Formula	Symmetry	Case	experiment	Method	Remark	Result
Ni8P	I4/mmm	Co substituting for Ni (next to 11 Ni and 1 P), 1 in 24	-	r2SCAN meta-GGA	-	density of states within about 0.4 eV of the Fermi level 0.974 states/eV per atom; spin polarisation near the Fermi level -54.04 %; net spin moment of the cell 13.46 μB; largest spin moment on one atom 1.913 μB
Pd2AgGa	P4/mmm	(110) surface, 6.2 Å film	-	mBEEF	doubtful	density of states within about 0.2 eV of the Fermi level 0.263 states/eV per atom
YCd2BiO6	R3	-	-	HSE06 hybrid DFT	doubtful	calculated widest gap near the Fermi level 2.581 eV
β-InSe	-	W atom occupying a Se lattice site, 1 in 16	-	revTPSS	-	net spin moment of the cell 2 μB; largest spin moment on one atom 1.467 μB
UFe2P2	I4/mmm	Ru atom occupying a Fe lattice site, 1 in 10	-	DFT-LDA	doubtful	substitution energy 0.63 eV
D022 VAl3	I4/mmm	Re substituting for Al (site 2 of 2), 1 in 27	-	optB86b-vdW	-	density of states within about 0.4 eV of the Fermi level 0.472 states/eV per atom
Sr2PdAg	-	(110) film, about 13 Å thick, with Li for the outermost Ag	-	DFT-LDA	doubtful	density of states within about 0.2 eV of the Fermi level 0.560 states/eV per atom
In7P3As4	R3m	neutral P vacancy (site 1 of 3), 42-atom cell	-	HSE06 hybrid DFT	-	calculated widest gap near the Fermi level 0.348 eV; calculated gap between filled and empty levels 0.000 eV
KGaH2	Cmcm	(0 0 1) surface plane, 4.5 Å film	-	HSE06 hybrid DFT	doubtful: it includes the strain energy of another functional's geometry	surface energy 0.41 J/m²
MoP	Pnma	-	MoP (P-6m2): volume 14.35 Å³/atom (diffraction)	optB88-vdW	-	volume 15.0 Å³ per atom
Hg2Zn2S2TeSe	Cm	-	-	HSE06 hybrid DFT	-	mean distance from Se to its 4 nearest neighbours 2.595 Å; mean distance from Te to its 4 nearest neighbours 2.715 Å
MnAu8Cu2	-	(110) film, about 8 Å thick (on the ordered crystal's own axes)	-	r2SCAN meta-GGA	-	work function 4.82 eV
Ti8Si	I4/mmm	-	-	PET-OMat-S (machine-learned potential)	-	elastic constant C44 51.50 GPa; Poisson's ratio (Hill average) 0.360; longitudinal speed of sound in a polycrystal 5.934 km/s; transverse speed of sound in a polycrystal 2.771 km/s; elastic Debye temperature 364.4 K
Cd4S3Te	Cm	-	-	HISS+SOC	-	calculated band gap 1.54 eV
TaCr3Al2C2	P3m1	neutral C vacancy (next to 3 Cr and 3 Ta), 32-atom cell, from the pure elements	-	r2SCAN+rVV10	-	formation energy 1.44 eV
Ni2Cu7	P-31m	(10-10) surface plane, 7.5 Å film	-	HSE06 hybrid DFT	-	calculated band gap 0.00 eV
Ir2Ni	I4/mmm	(001) surface, 21.6 Å film	-	DFT (PBEsol)	-	density of states within about 0.2 eV of the Fermi level 1.384 states/eV per atom
Ba4SrSn3O12	Im-3m	-	-	r2SCAN meta-GGA	-	density of states within about 0.4 eV of the Fermi level 0.775 states/eV per atom
TaW3S8	Imm2	Cl substituting for S (site 4 of 4), 1 in 16	-	HISS	-	density of states within about 0.4 eV of the Fermi level 0.122 states/eV per atom
SnZnSSe	-	Br substituting for Se in a sheet, 11.1% Br	-	DFT-LDA	doubtful	work function 4.44 eV
Ti2CSb	P63/mmc	(10-10) surface plane, 13.9 Å film	-	DFT-LDA	doubtful: it includes the strain energy of another functional's geometry	surface energy 2.53 J/m²
Y5SiSe4	I4/m	(1 0 0) surface plane, 4.5 Å film	-	r2SCAN meta-GGA	-	work function 2.76 eV
Cs2CuAuI6	I4/mmm	(1 0 0) surface plane, 16.1 Å film	-	vdW-DF2	doubtful: it includes the strain energy of another functional's geometry	surface energy 0.15 J/m²
Ca3Zn2Ge4	C2/m	(0 1 0) surface plane, 8.4 Å film	-	WC	-	work function 3.11 eV